FeIn2NiO6 in C2/c, #15 / r2SCAN / maximum atom-resolved spin moment 3.950 Bohr magnetons
Mn4SeTe3 in Pmm2, #25, +1.8% [100]/[001] shear strain / vdW-DF-cx / maximum atom-resolved spin moment 3.819 Bohr magnetons
MnRe11Si4 in Amm2, #38 / PBE / maximum atom-resolved spin moment 2.260 Bohr magnetons
CoCu2Ni3Sn2 in Pm, #6, +1.6% equibiaxial strain in (010) / PBEsol (remark: doubtful) / maximum atom-resolved spin moment 0.448 Bohr magnetons
MnPS3 in C2/m / PBE+D2 / maximum atom-resolved spin moment 2.004 Bohr magnetons [experiment: ordered moment = 4.43 μB (monoclinic layered, antiferromagnetic, for Mn, neutron powder diffraction)]
layered perovskite F4K2Ni / vdW-DF-cx / maximum atom-resolved spin moment 1.685 Bohr magnetons [experiment: ordered moment = 2 μB (F4K2Ni type, for Ni)]
AsBiMnSr in I4/mmm, #139 / PBE / maximum atom-resolved spin moment 3.648 Bohr magnetons
Nb4Ni2B in Fd-3m / PBE / maximum atom-resolved spin moment 0.000 Bohr magnetons
Mg3MnO6Zn2 in P3m1, #156 / HSE03 (remark: not the ground state) / maximum atom-resolved spin moment 4.008 Bohr magnetons
Ca2EuNi6Zn9 in P6/mmm / PBE+U / maximum atom-resolved spin moment 6.720 Bohr magnetons
Co3Li2Na4O6 in C2/c, #15 / r2SCAN / maximum atom-resolved spin moment 2.520 Bohr magnetons
LuMn2V10 in Cmcm, #63 / PBE / maximum atom-resolved spin moment 0.000 Bohr magnetons